hybrid DFT (HSE06) gives BaSn₅ (P6/mmm) a ΔH_f of -0.28 eV/atom. Experiment gives H4B2O4 (phase not stated) a formation enthalpy of -1410 kJ/mol (single crystal, 298.15 K, solution reaction calorimetry). rVV10 gives H₄B₂O₄ (tetrahydroxydiboron) (P2₁/c) a ΔH_f of -1.43 eV/atom. In the lab, ZrRu (Pm-3m) shows a formation enthalpy of -137 kJ/mol, or -0.712 eV/atom (calorimetry). vdW-DF2 gives B2 ZrRu a ΔH_f of -0.71 eV/atom. Measurements on UB4 (P4/mbm) find a formation enthalpy of -0.50909 eV/atom (298 K). revTPSS predicts that UB₄ (uranium tetraboride) (P4/mbm) has a ΔH_f of -0.53 eV/atom. When LiBr (Fm-3m) is measured, the formation enthalpy is -83.9 kcal/mol (NaCl type, 298 K). r2SCAN+D4 gives rock-salt LiBr (Fm-3m) a ΔH_f of -1.74 eV/atom. LAK gives ordered In₀.₅Al₀.₅P (I-42d) a ΔH_f of -0.62 eV/atom. vdW-DF2 predicts that ScMn₂ Laves phase has a ΔH_f of -0.21 eV/atom. In experiments on Ca3Cr2Si3O12 (Ia-3d), the formation enthalpy is -3.1272 eV/atom (uvarovite, 298 K). vdW-DF3-opt2 gives Ca₃Cr₂Si₃O₁₂ (Ia-3d) a ΔH_f of -2.97 eV/atom. vdW-DF3-opt2 gives vacancy-ordered double perovskite rubidium hexabromostannate a ΔH_f of -1.23 eV/atom. In experiments on V3Sn (Pm-3n), the formation enthalpy is -66.9 kJ/mol (cubic, 298 K). rev-vdW-DF2 predicts that A15 V₃Sn has a ΔH_f of -0.07 eV/atom. Measurements on HfMo2 (Fd-3m) find a formation enthalpy of -19.2 kJ/mol (powder, high-temperature direct synthesis calorimetry). HSEsol predicts that HfMo₂ (Fd-3m) has a ΔH_f of -0.15 eV/atom. revPBE+D3 predicts that Cr₂SiO₄ (chromium(II) orthosilicate) (Fddd) (remark: D3 may have made this false) has a ΔH_f of -2.00 eV/atom. r2SCANh gives rhombohedral perovskite cesium germanium chloride a ΔH_f of -1.53 eV/atom. When CuP2 (P21/c) is measured, the formation enthalpy is -29 kcal/mol (298 K). hybrid DFT (HSE06) predicts that CuP2 (P21/c) has a ΔH_f of -0.19 eV/atom. r2SCAN+D4 predicts that ureyite (NaCrSi₂O₆) has a ΔH_f of -2.82 eV/atom. Measurements on FeB (Pnma) find a formation enthalpy of -71.1 kJ/mol (298 K). r2SCAN0 predicts that β-FeB (Pnma) has a ΔH_f of -0.15 eV/atom. When SrMoO4 (I41/a) is measured, the formation enthalpy is -1561.1 kJ/mol (298 K). BEEF-vdW gives scheelite-type strontium molybdate (I4₁/a) a ΔH_f of -2.63 eV/atom. In experiments on FeWO4 (P2/c), the formation enthalpy is -1155 kJ/mol (298 K). DFT (r2SCAN) gives wolframite-type iron tungstate a ΔH_f of -2.05 eV/atom. When Zr5Si3 (P63/mcm) is measured, the formation enthalpy is -613 kJ/mol. DFT (r2SCAN) predicts that Mn5Si3-type Zr5Si3 (P63/mcm) has a ΔH_f of -0.86 eV/atom. B3LYP predicts that triclinic ruthenium tetraphosphide has a ΔH_f of -0.51 eV/atom. PBE0 predicts that O'3-sodium nickel oxide (C2/m) has a ΔH_f of -1.36 eV/atom. As measured, ZrC (Fm-3m) has a formation enthalpy of -181.7 kJ/mol (B1, 298 K). MS2 predicts that rock-salt zirconium carbide (Fm-3m) has a ΔH_f of -0.92 eV/atom. r2SCAN0 predicts that Bi₄Ge₃O₁₂ (bismuth germanate) (I-43d) has a ΔH_f of -1.57 eV/atom. In experiments on Cs2CO3 (P21/c), the formation enthalpy is -277.4 kcal/mol. DFT (r2SCAN) predicts that Cs₂CO₃ (cesium carbonate) (P2₁/c) has a ΔH_f of -1.88 eV/atom.